Computed values

## otavite (CdCO3) [R-3c]
PBE0 results
elastic constant C33: 105 GPa
elastic constant C44: 33.7 GPa
elastic constant C66: 45.7 GPa

## Sn4As3 [R-3m, no. 166]
BEEF-vdW results
lattice constant a: 4.189 Å
lattice constant c: 37.699 Å
measured: a = 4.09, c = 36.06 Å (laitakarite type)

## GaBr3 [P2_1/c, no. 14]
r2SCAN+rVV10 results
volume: 31.6 Å³/atom
measured: volume = 32.76 Å³/atom (diffraction)

## rock-salt EuSe
vdW-DF-cx results
formation energy: -2.11 eV/atom
measured: formation enthalpy = -392.5 kJ/mol

## EuGa2Se4 [Fddd, no. 70]
rVV10 results
remark: in its own antiferromagnetic order
net magnetic moment: 0.00 μB/atom

## wurtzite CdSe [P63mc]
optB88-vdW results
bulk modulus: 47 GPa
measured: bulk modulus = 55 GPa

## La3Ni [Pnma, no. 62]
revPBE+D3 results
volume: 28.0 Å³/atom

## ScCl3 [R-3, no. 148]
B3LYP results
remark: it relaxed far from the starting structure
volume: 44.7 Å³/atom
measured: volume = 26.11 Å³/atom (293 K, diffraction)

## C14 Laves phase TiCr2
PBE0 results
spin moment of Ti: 0.42 μB
spin moment of Cr: 2.18 μB

## Ni2ZrSn [Fm-3m]
HSE06 hybrid DFT results
volume: 15.3 Å³/atom
measured: volume = 15.45 Å³/atom (diffraction)

## Hg3Se2Br2 [C2/m, no. 12]
BLYP results
remark: it relaxed far from the starting structure
volume: 36.5 Å³/atom
measured: volume = 28.79 Å³/atom (diffraction)

## LaOBr [P4/nmm, no. 129]
rVV10 results
formation energy: -3.13 eV/atom